Calculated properties

We ran PET-OMAD-S (machine-learned potential) on ordered Sn0.5Ge0.5S (space group R-3m) and found that its lowest zone-center optical phonon frequency (negative if imaginary) is -64.46 cm-1.
We ran DFT-HSE06 on silicon carbide (space group P-4m2) and found that its electronic DOS in a window of about ±0.2 eV centered on the Fermi energy is 0.173 states/eV per atom.
When Mo16AgAu (space group C2/m) (-0.8% [100] uniaxial strain) is calculated with EAM (force field), the mean atomic volume is 15.8 Å^3/atom.
We ran rev-vdW-DF2+U on C10H22MnN4O16P4 (space group P-1) (at 7.5 GPa) (remark: doubtful) and found that its harmonic mean of the directional hole effective masses is 8.722 m₀.
When Mn3FePd4 (space group P4/mmm) is calculated with DFT-r2SCAN (remark: not the ground state), the electronic DOS in a window of about ±0.2 eV centered on the Fermi energy is 0.497 states/eV per atom, the spin polarisation in the vicinity of the Fermi level is -53.84 %, the maximum site-projected spin moment is 4.218 μB and the M_orb for the most magnetic atomic species is 0.004 μB.
When FeCoPCl (space group Pmm2) (in the FeCoPBr lattice) is calculated with r2SCAN+rVV10, the electronic DOS in a window of about ±0.2 eV centered on the Fermi energy is 0.653 states/eV per atom and the average Fermi velocity is 2.276 10⁵ m/s.
We ran DFT-r2SCAN on Y5SiSe4 (space group I4/m) and found that its formation energy is -1.90 eV atom⁻¹.
When MgPt5Al2 (space group I4/mmm) is calculated with EAM (force field) (remark: doubtful: it relaxed to a cell whose proportions differ from the given one's by over 8%), the lowest zone-center optical phonon frequency (negative if imaginary) is 65.59 cm-1.
We ran DFT-PBEsol on WFe3Ni4 (space group I4/mmm) (at 8 GPa) and found that its volume change is -3.198 %.
When W2Ir3Co3 (space group Pm) is calculated with PET-OMat-S (machine-learned potential), the formation energy is -0.24 eV atom⁻¹.
We ran G0W0+BSE on C4H6N2Te2Pb (space group Pmmn) (at 1 GPa) and found that its BSE refractive index at 589 nm is 2.095.
Measurements on unstrained CuNbO3 (C2/m) find a volume of 13.54 Å³/atom (diffraction). We ran DFT-PBEsol on CuNbO3 (space group C2/m) (+3% [100] uniaxial strain) and found that its mean atomic volume is 14.1 Å^3/atom.
In experiments on CO2 (Pa-3), the volume is 14.82 Å³/atom (150 K, diffraction). When carbon dioxide (space group Pbcn) is calculated with DFT (LDA), the mean atomic volume is 12.6 Å^3/atom.
When C17H15NS4 (space group P1) is calculated with PBEsol+D3(BJ), the electron effective mass m* is 2.80 m₀.
When Pb2Cu2ZnO2S2 (space group I4/mmm) is calculated with DFT-PBEsol (remark: without LO-TO splitting), the highest optical phonon frequency at Γ is 519 cm-1.
We ran DFT-HSE06 on Li3AuS2 (space group R32) and found that its formation energy is -0.93 eV atom⁻¹.
When Ti3Se4 (space group C2/m) (under 2 GPa pressure) is calculated with DFT-PBEsol, the electronic DOS in a window of about ±0.2 eV centered on the Fermi energy is 0.796 states/eV per atom.
When ZrIr2Co (space group P4/mmm) (-3.6% biaxial strain in (100), no Poisson relaxation) is calculated with HISS+SOC, the calculated electronic band gap is 0.00 eV.
We ran DFT-PBEsol on InSnP (space group I4mm) and found that its formation energy is 0.10 eV atom⁻¹.
When Zr2TiPtS8 (space group P2/m) (+3.6% [010] uniaxial strain) is calculated with HSE06+D3, the longest Ti–X distance (X = first-shell neighbor) is 2.475 Å and the mean transverse strain ε_trans is -0.728 %.
When Pd3Se4 (space group C2/m) (-1% uniaxial strain along [100]) is calculated with PET-MAD-S 1.6 (machine-learned potential), the E(ε) − E(0) is 0.405 meV atom⁻¹ and the tension-positive uniaxial stress is -0.669 GPa.
We ran DFT-HSE06 on Ti3SiB (space group Cmcm) and found that its calculated electronic band gap is 0.00 eV.
We ran DFT-r2SCAN on BaLaP2O8 (space group P-3m1) and found that its electronic DOS in a window of about ±0.4 eV centered on the Fermi energy is 0.805 states/eV per atom.
We ran DFT-r2SCAN on β-cristobalite silica (space group I-42d) (shear strain of +6.75% between the [100] and [001] directions) (remark: doubtful) and found that its harmonic mean of the directional hole effective masses is 2.208 m₀.